Simulation summary

SrCa2LaIr (P4/mmm, No. 123), scandium incorporated on the strontium sublattice, x_Sc = 25% by GGA-PBEsol -> N(E) within ~0.4 eV of E_F 0.839 states/eV per atom
YbZn2As2 (P-3m1), (11-20) surface, 8.3 Å film by r²SCAN -> average distance from each atom to its closest neighbor 2.560 Å, film thickness t from the outermost nuclear positions 6.509 Å, shortest interatomic distance d_min 2.463 Å
BaSrHfZrO6 (P21) by HSE -> calculated largest gap near E_F 5.289 eV, calculated E_LUMO − E_HOMO 5.289 eV
VCr2Pt8(001) slab (Immm, No. 71), film thickness 11.5 Å by HSE -> calculated electronic band gap 0.00 eV
Ba3Lu2O6(101) slab (I4/mmm, No. 139), film thickness 12.6 Å by r²SCAN+rVV10 -> γ_surf 0.91 J/m²
LaYPt2(010) slab (Amm2, No. 38), film thickness 11.5 Å by r²SCAN -> work function φ 3.18 eV
La2Sb(010) slab (Pnma, No. 62), film thickness 10.1 Å by HSE -> calculated electronic band gap 0.00 eV; vs experiment: bulk La2Sb (I4/mmm): band gap 0 eV (a metal, no gap)
CsGdTe4(100) slab (P4/nbm, No. 125), film thickness 10.2 Å by HSE -> magnetization M 1.17 μ_B/atom
LaRuSi2 (P21/m), (010) surface, 6.1 Å film by r²SCAN -> γ_surf 1.50 J/m²
Mg2V2O7 (P-1), As substituting for O (site 2 of 7), 7.14% As by GGA-PBEsol -> net spin magnetic moment per cell 1 μ_B, largest local magnetic moment (spin contribution) 0.408 μ_B
CaTiO3 (R-3), (10-11) surface, 13.1 Å film by HSE -> calculated electronic band gap 5.05 eV; vs experiment: bulk CaTiO3 (Pnma): band gap 3.6 eV (approximate)
TiPtAu(110) slab (I4mm, No. 107), film thickness 9.4 Å by GGA-PBEsol -> γ_surf 1.63 J/m²